Simulation summary

As measured, SnO (P4/nmm) has a band gap of 0.7 eV. With HSE, we obtain for SnO (Pca21) a calculated band gap of 2.4 eV.
With MS2, we obtain for NaLiB2C2 (P-6m2) a calculated band gap of 1.3 eV.